{"compound": "rhombohedral NaGdSSe", "space_group": "R3m, rhombohedral", "system": "(11-20) surface plane, 4.1 Å slab", "method": "GGA-PBEsol", "electron affinity (EA) [eV]": 3.4}
{"compound": "rhombohedral ordered Si0.5Ge0.25Sn0.25", "space_group": "R3m, rhombohedral", "system": "(11-20) surface plane, film thickness: 4.1 Å, termination: H", "method": "GGA-PBE", "electron affinity (EA) [eV]": 3.1}
{"compound": "halite (sodium chloride)", "system": "(110) surface plane, 18.1 Å slab", "method": "PBE+rVV10L", "electron affinity (EA) [eV]": 2.0, "lab value": "NaCl (rock salt, Fm-3m): electron affinity = 0.5 eV (single crystal, from lowering of Na work function at Na colloids in NaCl, photoconductivity versus photoemission threshold)"}
{"compound": "tetragonal ordered In0.5Al0.5P", "space_group": "P-4m2, tetragonal", "system": "(100) surface plane, 14.0 Å slab", "method": "HSE06@PBE", "electron affinity (EA) [eV]": 4.1}
{"compound": "zinc blende ZnS", "system": "(110) surface plane, 17.1 Å slab", "method": "GGA-PBEsol", "electron affinity (EA) [eV]": 3.8, "lab value": "electron affinity = 3.8 eV ((110) face, photoemission ionisation energy minus band gap)"}
{"compound": "2H-Si0.5Ge0.5", "system": "(11-20) surface plane, film thickness: 5.9 Å, termination: H", "method": "RPBE", "electron affinity (EA) [eV]": 2.7}
{"compound": "orthorhombic PbCd4Se5", "space_group": "Imm2, orthorhombic", "system": "(100) surface plane, 4.4 Å slab", "method": "GGA-PBE", "electron affinity (EA) [eV]": 3.6}
{"compound": "Li2GaAlO4", "space_group": "C2/m", "system": "(010) surface, 4.3 Å film", "method": "HSE06@PBE", "electron affinity (EA) [eV]": 2.9}
{"compound": "tetragonal sodium tetraselenophosphate (Na3PSe4)", "space_group": "P-421c, tetragonal", "system": "(001) surface plane, 11.2 Å slab", "method": "GGA-PBEsol", "electron affinity (EA) [eV]": 4.0}
{"compound": "rutile VO2", "space_group": "P42/mnm", "system": "(001) surface, 4.2 Å film", "method": "r²SCAN", "electron affinity (EA) [eV]": 5.0}
{"compound": "Pt2GeCO2", "space_group": "Pc", "system": "(010) surface, 10.8 Å film", "method": "GGA-PBEsol", "electron affinity (EA) [eV]": 5.7}
{"compound": "WMoTe4", "space_group": "Pmma", "system": "sheet, 3 layers", "method": "rVV10", "electron affinity (EA) [eV]": 4.0}
{"compound": "stishovite (silica)", "space_group": "P42/mnm, tetragonal", "system": "(110) surface plane, 15.0 Å slab", "method": "HSE06@PBE", "electron affinity (EA) [eV]": 3.5, "lab value": "SiO2 (amorphous): electron affinity = 0.9 eV (300 K, approximate)"}
{"compound": "w-indium nitride", "system": "(11-20) surface plane, 5.3 Å slab", "method": "GGA-PBEsol", "electron affinity (EA) [eV]": 4.9, "lab value": "InN (P63mc): electron affinity = 5.8 eV (approximate value)"}
{"compound": "trigonal B2PSb", "space_group": "P3m1, trigonal", "system": "(11-20) surface plane, 8.7 Å slab", "method": "HSE03", "electron affinity (EA) [eV]": 4.3}
{"compound": "rhombohedral ordered AlSe0.5S0.5", "space_group": "R3m, rhombohedral", "system": "2D form, layer count 3", "method": "r²SCAN+D3(BJ)", "remark": "doubtful", "electron affinity (EA) [eV]": 4.1}
{"compound": "4H-tin disulfide", "system": "2D form, layer count 3", "method": "r²SCAN+D3(BJ)", "electron affinity (EA) [eV]": 5.3, "lab value": "SnS2 (P-3m1): electron affinity = 4.24 eV"}
{"compound": "wurtzite ZnO", "space_group": "P63mc", "system": "(10-10) surface, 5.7 Å film", "method": "LDA", "electron affinity (EA) [eV]": 4.8, "lab value": "electron affinity = 4.6 eV (single crystal, (10-10) face, sputtered and annealed, extrapolated to time zero after annealing, ARUPS)"}
{"compound": "MoO3-II", "space_group": "P21/m", "system": "sheet, 1 layer", "method": "r²SCAN+rVV10", "electron affinity (EA) [eV]": 6.9, "lab value": "MoO3 (Pnma): electron affinity = 6.4 eV"}
{"compound": "cubic potassium hexafluorosilicate", "space_group": "Fm-3m, cubic", "system": "(110) surface plane, 8.6 Å slab", "method": "r²SCAN", "electron affinity (EA) [eV]": 0.9}
{"compound": "BiSb3Te6", "system": "2D form", "method": "GGA-PBE", "electron affinity (EA) [eV]": 4.4}
{"compound": "BN", "space_group": "P-6m2", "system": "sheet, 3 layers", "method": "r²SCAN+rVV10", "electron affinity (EA) [eV]": 1.0, "lab value": "BN (cubic, F-43m): electron affinity = -0.3 eV"}
{"compound": "In2SbBi", "system": "(11-20)-cut slab, ≈7-Å-thick layer, film plane {110} in the underlying cubic frame", "method": "LDA", "electron affinity (EA) [eV]": 4.5}
{"compound": "SnO", "space_group": "Pmn21", "system": "sheet, 1 layer", "method": "HSE06@PBE", "electron affinity (EA) [eV]": 2.7, "lab value": "SnO (P4/nmm): electron affinity = 3.8 eV (printed film about 4 nm thick, UPS)"}